Computed values

| Compound | Space group | Case | Method | Remark | Highest zone-center phonon [cm-1] | lab value |
|---|---|---|---|---|---|---|
| GaBP$_2$ | P3m1 | - | PBEsol | without LO-TO splitting | 707 | - |
| γ-GaSe | - | biaxially strained by -1.2% in the (0001) plane | LDA | without LO-TO splitting | 321 | unstrained GaSe (γ, R3m): highest zone-centre phonon = 307.4 cm⁻¹ (single crystal, 298 K, A1 mode, Raman scattering) |
| 3C-SiC | F-43m | -3% biaxial strain in the (001) plane | PBE+D3 | without LO-TO splitting | 827 | unstrained SiC (3C (zinc blende), F-43m): highest zone-centre phonon = 797.5 cm⁻¹ (292 K, FTIR reflectance) |
| PbZnSe$_2$ | - | nanosheet, under an in-plane biaxial strain of +1.5% | PET-OMat-S+D3(BJ) (machine-learned potential) | without LO-TO splitting | 231 | - |
| HfSnS4 | P2/m | +3% biaxial strain in the (100) plane | PBE+D3(BJ) | without LO-TO splitting | 311 | - |
| L12 Cu$_3$Ag | - | - | EAM (force field) | without LO-TO splitting | 233 | - |
| ZrGeO$_4$ | Cmmm | - | MACE-MPA-0 (machine-learned potential) | without LO-TO splitting | 742 | ZrGeO4 (I41/a): highest zone-centre phonon = 802 cm⁻¹ (powder, Raman spectroscopy) |
| wurtzite InAs | - | biaxially strained by -1.5% in the (0001) plane | PBE | without LO-TO splitting | 210 | InAs (P63mc): highest zone-centre phonon = 217.2 cm⁻¹ (nanostructure, 78 K, Raman scattering) |
| Ru$_2$ZrN$_3$ | I4/mmm | - | PET-OMat-S (machine-learned potential) | without LO-TO splitting | 547 | - |
| Pb4TeSe3 | Pm-3m | - | PET-MAD-S 1.6 (machine-learned potential) | without LO-TO splitting | 83 | - |
| Sr2TiNbO6 | P4/mmm | - | PBEsol | without LO-TO splitting | 679 | - |
| HgBr$_2$ | P4$_2$/nmc | biaxially strained by -3% in the (001) plane | PET-MAD-S 1.6+D3(BJ) (machine-learned potential) | without LO-TO splitting | 171 | - |
| WMoS$_2$Se$_2$ | P$\bar{6}$m2 | +2% axial strain along [1$\bar{1}$00] at fixed cross-section | PET-OMat-S+D3(BJ) (machine-learned potential) | without LO-TO splitting | 416 | - |
| wurtzite CdS | P63mc | - | Stillinger-Weber (force field) | without LO-TO splitting | 383 | CdS (F-43m): highest zone-centre phonon = 246 cm⁻¹ (film, 4.1 nm, 100 K, in situ resonant Raman) |
| CsTlTiH$_6$ | P3m1 | - | PBE | without LO-TO splitting | 1567 | - |
| HfSSe | P3m1 | biaxially strained by -1.5% in the (0001) plane | LDA | without LO-TO splitting | 313 | - |
| zinc-blende InP | - | [110], [001] shear strain component = +2.4% | PET-OMAD-S (machine-learned potential) | without LO-TO splitting | 297 | unstrained InP (zinc blende, F-43m): highest zone-centre phonon = 305 cm⁻¹ (single crystal, 300 K, Raman scattering) |
| Al2AsSb | P3m1 | - | PET-MAD-S 1.6+D3(BJ) (machine-learned potential) | without LO-TO splitting | 357 | - |
| Be$_3$Mn | Pm$\bar{3}$m | - | r²SCAN | without LO-TO splitting | 587 | - |
| MoSe2 | - | sheet, -2.4% uniaxial strain in its plane, at right angles to a shortest lattice vector | GFN1-xTB (tight binding) | without LO-TO splitting | 306 | - |
| La$_2$BiF$_2$Cl | P4mm | - | PET-MAD-S 1.6 (machine-learned potential) | without LO-TO splitting | 282 | - |
| alpha-SnO | - | biaxially strained by +0.5% in the (001) plane | optB88-vdW | doubtful: the pseudopotential, basis or grid may have caused an error; without LO-TO splitting | 546 | - |
| La$_2$WS$_6$ | R$\bar{3}$ | - | optB88-vdW | without LO-TO splitting | 400 | - |
| Mg$_2$Zn$_4$SSe$_5$ | P3m1 | - | MACE-MPA-0+D3(BJ) (machine-learned potential) | without LO-TO splitting | 327 | - |
| InAl$_2$P$_2$As | I$\bar{4}$m2 | - | PET-OMat-S (machine-learned potential) | without LO-TO splitting | 412 | - |
| CsAuC2N2 | R-3 | - | MACE-MPA-0 (machine-learned potential) | without LO-TO splitting | 2164 | - |
| cubic SrTiO3 | Pm-3m | +1.5% uniaxial strain along [111], other dimensions held | LDA | without LO-TO splitting | 547 | unstrained SrTiO3 (cubic perovskite, Pm-3m): highest zone-centre phonon = 544 cm⁻¹ (single crystal, 300 K, infrared ellipsometry) |
| CsCNS | Pnma | - | PBEsol | without LO-TO splitting | 2068 | - |
| Li$_2$FeP$_2$Se$_6$ | P312 | - | PET-OMat-S (machine-learned potential) | without LO-TO splitting | 441 | - |
| K2NiO2 | I4/mmm | -3% biaxial strain in the (001) plane | r²SCAN | without LO-TO splitting | 834 | - |
| In$_3$P$_2$As | Imm2 | - | MACE-MPA-0 (machine-learned potential) | without LO-TO splitting | 310 | - |
| BaAg2Se2 | I4/mmm | +2% biaxial strain in the (001) plane | r²SCAN | without LO-TO splitting | 162 | - |